Calculated properties

Within r2SCAN, CeCs2Na2O4 (space group C2/m, no. 12) is found to have a volume per atom of 18.7 Å^3/atom.

As2Mg2Ni (space group P6_3/mmc, no. 194) was studied in r2SCAN, where its volume per atom equals 17.1 Å^3/atom.

Within r2SCAN, Mn2Rh5SnB2 (space group P4/mbm) is found to have a volume per atom of 13.3 Å^3/atom.

MgMnSn (space group P4/nmm, no. 129) was studied in r2SCAN, where its volume per atom equals 20.9 Å^3/atom.

Within r2SCAN+rVV10, C11H11CaNO7 (space group P-1, no. 2) is found to have a volume per atom of 9.7 Å^3/atom.

Within r2SCAN, Cu3SnS4 (space group I-42m) is found to have a volume per atom of 19.2 Å^3/atom.

LaPdSi2 (space group Cmcm, no. 63) was studied in r2SCAN, where its volume per atom equals 19.7 Å^3/atom.

C7H24NNaO5S2 (space group P-1, no. 2) was studied in r2SCAN+rVV10, where its volume per atom equals 9.0 Å^3/atom.

In experiments on F4InLi (Pbcn), the volume is 11.54 Å³/atom (diffraction). F4InLi (space group Pbcn, no. 60) was studied in r2SCAN, where its volume per atom equals 11.5 Å^3/atom.

Within r2SCAN+rVV10, C12H16O7 (space group P-1, no. 2) is found to have a volume per atom of 8.7 Å^3/atom.

Within r2SCAN+rVV10, Ag5PdTe6 (space group C2/m, no. 12) is found to have a volume per atom of 24.0 Å^3/atom.

Within r2SCAN, Rb2HgF5 (space group C2/c) is found to have a volume per atom of 20.4 Å^3/atom.

Ni6Sc2Si (space group C2/m, no. 12) was studied in r2SCAN, where its volume per atom equals 12.8 Å^3/atom.

Within r2SCAN, Pt3Sn4 (space group R-3m) is found to have a volume per atom of 21.3 Å^3/atom.

Within r2SCAN, FeNiP6 (space group C2/m, no. 12) is found to have a volume per atom of 14.4 Å^3/atom.

Within r2SCAN, Al5Ni2Y (space group I4/mmm, no. 139) is found to have a volume per atom of 15.5 Å^3/atom.

YMnSi2 (space group Cmcm) was studied in r2SCAN, where its volume per atom equals 16.8 Å^3/atom.

Co2La5Pt (space group I4/mcm, no. 140) was studied in r2SCAN, where its volume per atom equals 25.4 Å^3/atom.

H8N2O13P4Ti (space group P-1, no. 2) was studied in r2SCAN+rVV10, where its volume per atom equals 10.3 Å^3/atom.

Within r2SCAN, Bi2CoSc6 (space group P-62m, no. 189) is found to have a volume per atom of 22.8 Å^3/atom.

InPd2Pt8 (space group C2/m, no. 12) was studied in r2SCAN, where its volume per atom equals 15.5 Å^3/atom.

SrRhIrGa2 (space group P4/nmm) was studied in r2SCAN, where its volume per atom equals 19.0 Å^3/atom.

Sc4Ru2GaSn (space group R-3m) was studied in r2SCAN, where its volume per atom equals 18.2 Å^3/atom.

Within r2SCAN+rVV10, Au2PaRb2Te4 (space group C2/m, no. 12) is found to have a volume per atom of 34.4 Å^3/atom.